PET-OMat-S (machine-learned potential) run on BiAg2S3 in P2_1/c (remark: without LO-TO splitting) finished: highest phonon wavenumber at q = 0 (without LO–TO splitting) = 319 cm⁻¹
vdW-DF-cx run on SnGeTi4O12 in C2 finished: formation energy = -2.56 eV atom⁻¹
LDA run on GeSiS2Se2 in C2, -0.5% [001] uniaxial strain finished: unit-cell parameter a = 7.749 Å, lattice constant b = 9.201 Å, lattice parameter c = 5.405 Å, theoretical density = 3.859 g cm⁻³, mean NN distance = 2.196 Å, minimum first-shell coordination distance d_min of Ge = 2.240 Å
LDA run on Zr2Hf3C2N3 in R3m, (0001) in-plane biaxial strain of +1.6% finished: DOS within ~0.2 eV of E_F = 0.246 states/eV per atom
PBE run on LiGaO2 (lithium gallium oxide) in P6_3/mmc finished: lowest q = 0 optical phonon frequency ν_opt (minus sign if imaginary) = -200.9 cm⁻¹, one-third of the trace of the high-frequency dielectric tensor = 3.572, mean long-wavelength refractive index = 1.890, double refraction (n_e − n_o) = -0.241; vs expt.: LiGaO2 (Pna21): electronic permittivity 3.017 (along c, ellipsometry), refractive index 1.7351 (single crystal, at 580 nm, least principal value)
PET-OMat-S (machine-learned potential) run on SnSi3 in P-3m1, (10-10) in-plane biaxial strain of -1% finished: lowest q = 0 optical phonon frequency ν_opt (minus sign if imaginary) = 46.85 cm⁻¹
vdW-DF-C09 run on Mg2HgZn2Te5 in R3m, R3m order with 12% unlike pairs (remark: doubtful: it includes the strain energy of another functional's geometry) finished: formation energy = -0.43 eV atom⁻¹
SCAN run on CsCl-type RhTi finished: cell volume per atom = 14.7 Å^3/atom; vs expt.: RhTi (P4/mmm): volume 14.60 Å³/atom (diffraction)
SevenNet-0 (machine-learned potential) run on NbTi3Si8 in Amm2 finished: formation energy = -0.58 eV atom⁻¹
r2SCAN run on AlVO3 in R-3 finished: maximum local spin moment = 1.760 μ_B
LDA run on ScFe6Ga6 in Immm finished: DOS within ~0.4 eV of E_F = 0.663 states/eV per atom, spin polarisation of the electronic states near the Fermi level = -22.64 %, maximum local spin moment = 1.628 μ_B
LDA run on Fe in Im-3m, +0.8% biaxial strain in the (001) plane finished: magnetization M = 1.99 Bohr magnetons per atom; vs expt.: unstrained Fe (Im-3m): saturation moment per atom 2.22 μB (bulk)